Simulation summary

formula & space group & theory & result & measured \\
\hline
ThMnPO & P4/nmm & r2SCAN+rVV10 & density 8.59 g/cm³; energy above competing phases -3 meV/atom; cohesive energy 6.30 eV/atom; states at Fermi level 0.35 per eV per atom & - \\
FeCoOsGe & F$\bar{4}$3m & r²SCAN & formation energy 0.0 eV/atom & - \\
half-Heusler MgCuBi & F$\bar{4}$3m & HSE & calculated band gap 0.0 eV & - \\
antimony(III) oxide (Sb$_2$O$_3$) & P2$_1$/m & r2SCAN+rVV10 & volume 20 Å³/atom & Sb2O3 (Fd-3m): volume 17.34 Å³/atom (diffraction) \\
BaRu2P2 & I4/mmm & r2SCAN+rVV10 & formation energy -1.1 eV/atom & - \\
D022-TiGa$_3$ & - & GGA-PBE & formation energy -0.4 eV/atom & - \\
RbAg$_2$NbS$_4$ & P$\bar{1}$ & r2SCAN+rVV10 & volume 25 Å³/atom & - \\
Na2BeGeO4 & Pc & GGA-PBE & volume 12 Å³/atom & - \\
Li3NbO4 & P-43m & HSE & calculated least direct gap 7.05 eV & - \\
MgCd$_2$Bi$_2$ & P$\bar{3}$m1 & r²SCAN & magnetic moment 0.0 μB/atom & - \\
Mn$_2$VSbO$_6$ & P2$_1$/c & r2SCAN+U & density 5.78 g/cm³ & - \\
Ce$_2$AlCrO$_6$ & Fm$\bar{3}$m & r²SCAN & density 6.82 g/cm³; energy above competing phases 39 meV/atom; cohesive energy 6.52 eV/atom & - \\
Ce$_2$SbN$_2$ & I4/mmm & GGA-PBE & density 6.73 g/cm³; energy above competing phases -119 meV/atom; cohesive energy 5.70 eV/atom; states at Fermi level 0.24 per eV per atom & - \\
LuMn$_2$ & Cmcm & r²SCAN & volume 18 Å³/atom & - \\
rock-salt LaP & Fm-3m & BEEF-vdW & density 5.05 g/cm³ & density 5.18 g/cm³ (cubic) \\
CeAg3Al6 & P6/mmm & r²SCAN & size of the spin polarisation at Fermi level 0.0 % & - \\
NaNbS2 & P-6m2 & HSEsol & magnetic moment 0.0 μB/atom & - \\
ThAu$_2$Ge$_2$ & I4/mmm & r²SCAN & formation energy -0.5 eV/atom & - \\
AgRuO3 & R-3c & r²SCAN & largest atomic moment 1.35 μB; magnetisation 0.00 T; lead of parallel spins over the best other order -138 meV per magnetic atom & - \\
chalcopyrite CuAlSe2 & I-42d & r²SCAN & density 4.77 g/cm³; energy above competing phases -37 meV/atom; cohesive energy 3.89 eV/atom & density 4.7 g/cm³ (chalcopyrite) \\
scandium phosphate (ScPO$_4$) & F$\bar{4}$3m & DD-r2SCANH & calculated band gap 9.6 eV & ScPO4 (I41/amd): optical gap 7.5 eV (powder, exciton peak in VUV luminescence excitation spectrum) \\
LiYTi$_2$O$_6$ & R3 & HSE & calculated least direct gap 5.46 eV & - \\
ThRhSn & P$\bar{6}$2m & r²SCAN & density 11.13 g/cm³; energy above competing phases -117 meV/atom; cohesive energy 5.86 eV/atom; states at Fermi level 0.22 per eV per atom & - \\
SbAsO$_3$ & P2$_1$/c & GGA-PBE & magnetic moment 0.0 μB/atom & - \\